Computed values

BeSe [F-43m] (temperature: 300) was studied in Boltzmann equation in PET-MAD, on a structure that the potential relaxed and DFT didn't, where its mean phonon thermal conductivity κ_ph at 300 K from the Peierls-Boltzmann equation with a learned interatomic potential equals 103.67 W/(m K), its MLIP-BTE lattice thermal conductivity κ_L in the best-conducting direction at 300 K equals 103.67 W/(m K), its smallest principal value of the MLIP-based BTE lattice thermal conductivity tensor at 300 K equals 103.67 W/(m K), its lattice thermal conductivity anisotropy ratio κ_max/κ_min at 300 K (BTE, machine-learned potential) equals 1.00, its average isotopically pure lattice thermal conductivity at 300 K (BTE, machine-learning potential) equals 242.93 W/(m K) and its mean ratio of phonon linewidth to phonon frequency at 300 K from the Boltzmann equation with MLIP force constants equals 0.18 %.
Within Boltzmann equation in PET-MAD, on a structure that the potential relaxed and DFT didn't, In4Ga3N7 [P31] (temperature: 300) is found to have a mean phonon thermal conductivity κ_ph at 300 K from the Peierls-Boltzmann equation with a learned interatomic potential of 30.24 W/(m K), a MLIP-BTE lattice thermal conductivity κ_L in the best-conducting direction at 300 K of 36.80 W/(m K), a smallest principal value of the MLIP-based BTE lattice thermal conductivity tensor at 300 K of 26.95 W/(m K), a lattice thermal conductivity anisotropy ratio κ_max/κ_min at 300 K (BTE, machine-learned potential) of 1.37, an average isotopically pure lattice thermal conductivity at 300 K (BTE, machine-learning potential) of 30.70 W/(m K) and a mean ratio of phonon linewidth to phonon frequency at 300 K from the Boltzmann equation with MLIP force constants of 0.29 %.
Within Boltzmann equation in PET-OMat, on a structure that the potential relaxed and DFT didn't, Ba3Ni2O6 [R-3c] (temperature: 300) (remark: without scattering by spins) is found to have a mean phonon thermal conductivity κ_ph at 300 K from the Peierls-Boltzmann equation with a learned interatomic potential of 2.25 W/(m K), a MLIP-BTE lattice thermal conductivity κ_L in the best-conducting direction at 300 K of 2.26 W/(m K), a smallest principal value of the MLIP-based BTE lattice thermal conductivity tensor at 300 K of 2.22 W/(m K), a lattice thermal conductivity anisotropy ratio κ_max/κ_min at 300 K (BTE, machine-learned potential) of 1.02, an average isotopically pure lattice thermal conductivity at 300 K (BTE, machine-learning potential) of 2.25 W/(m K) and a κ_lat (a axis, 300 K, MLIP-BTE) of 2.26 W/(m K).
Within Boltzmann equation in PET-MAD, on a structure that the potential relaxed and DFT didn't, intermetallic TiPdPb [F-43m] (temperature: 300) is found to have a mean phonon thermal conductivity κ_ph at 300 K from the Peierls-Boltzmann equation with a learned interatomic potential of 10.71 W/(m K), a MLIP-BTE lattice thermal conductivity κ_L in the best-conducting direction at 300 K of 10.71 W/(m K), a smallest principal value of the MLIP-based BTE lattice thermal conductivity tensor at 300 K of 10.71 W/(m K), a lattice thermal conductivity anisotropy ratio κ_max/κ_min at 300 K (BTE, machine-learned potential) of 1.00, an average isotopically pure lattice thermal conductivity at 300 K (BTE, machine-learning potential) of 10.87 W/(m K) and a mean ratio of phonon linewidth to phonon frequency at 300 K from the Boltzmann equation with MLIP force constants of 0.90 %.
Within Boltzmann equation in PET-MAD, on a structure that the potential relaxed and DFT didn't, intermetallic KCaBi [Pbca] (temperature: 300) is found to have a mean phonon thermal conductivity κ_ph at 300 K from the Peierls-Boltzmann equation with a learned interatomic potential of 1.10 W/(m K), a MLIP-BTE lattice thermal conductivity κ_L in the best-conducting direction at 300 K of 1.17 W/(m K), a smallest principal value of the MLIP-based BTE lattice thermal conductivity tensor at 300 K of 1.04 W/(m K), a lattice thermal conductivity anisotropy ratio κ_max/κ_min at 300 K (BTE, machine-learned potential) of 1.12, an average isotopically pure lattice thermal conductivity at 300 K (BTE, machine-learning potential) of 1.11 W/(m K) and a mean ratio of phonon linewidth to phonon frequency at 300 K from the Boltzmann equation with MLIP force constants of 3.60 %.
ZnTlKSiTe₄ [I222] (temperature: 300) was studied in Boltzmann equation in PET-MAD, on a structure that the potential relaxed and DFT didn't, where its mean phonon thermal conductivity κ_ph at 300 K from the Peierls-Boltzmann equation with a learned interatomic potential equals 0.39 W/(m K), its MLIP-BTE lattice thermal conductivity κ_L in the best-conducting direction at 300 K equals 0.73 W/(m K), its smallest principal value of the MLIP-based BTE lattice thermal conductivity tensor at 300 K equals 0.21 W/(m K), its lattice thermal conductivity anisotropy ratio κ_max/κ_min at 300 K (BTE, machine-learned potential) equals 3.43, its average isotopically pure lattice thermal conductivity at 300 K (BTE, machine-learning potential) equals 0.40 W/(m K) and its mean ratio of phonon linewidth to phonon frequency at 300 K from the Boltzmann equation with MLIP force constants equals 7.46 %.
In experiments on BeAl2O4 (Pnma), the thermal conductivity is 0.23 W/(cm K) (olivine, single crystal). Within Boltzmann equation in PET-MAD, on a structure that the potential relaxed and DFT didn't, beryllium aluminate (BeAl₂O₄) [Pnma] (temperature: 300) is found to have a mean phonon thermal conductivity κ_ph at 300 K from the Peierls-Boltzmann equation with a learned interatomic potential of 26.12 W/(m K), a MLIP-BTE lattice thermal conductivity κ_L in the best-conducting direction at 300 K of 30.97 W/(m K), a smallest principal value of the MLIP-based BTE lattice thermal conductivity tensor at 300 K of 18.73 W/(m K), a lattice thermal conductivity anisotropy ratio κ_max/κ_min at 300 K (BTE, machine-learned potential) of 1.65, an average isotopically pure lattice thermal conductivity at 300 K (BTE, machine-learning potential) of 26.14 W/(m K) and a mean ratio of phonon linewidth to phonon frequency at 300 K from the Boltzmann equation with MLIP force constants of 0.66 %.
As measured, ZnGa2O4 (Fd-3m) has a thermal conductivity of 22.9 W/(m K) (single crystal, 295 K, 2-omega method). Within Boltzmann equation in PET-MAD, on a structure that the potential relaxed and DFT didn't, spinel zinc gallate (temperature: 300) is found to have a mean phonon thermal conductivity κ_ph at 300 K from the Peierls-Boltzmann equation with a learned interatomic potential of 21.08 W/(m K), a MLIP-BTE lattice thermal conductivity κ_L in the best-conducting direction at 300 K of 21.08 W/(m K), a smallest principal value of the MLIP-based BTE lattice thermal conductivity tensor at 300 K of 21.08 W/(m K), a lattice thermal conductivity anisotropy ratio κ_max/κ_min at 300 K (BTE, machine-learned potential) of 1.00, an average isotopically pure lattice thermal conductivity at 300 K (BTE, machine-learning potential) of 21.55 W/(m K) and a mean ratio of phonon linewidth to phonon frequency at 300 K from the Boltzmann equation with MLIP force constants of 1.61 %.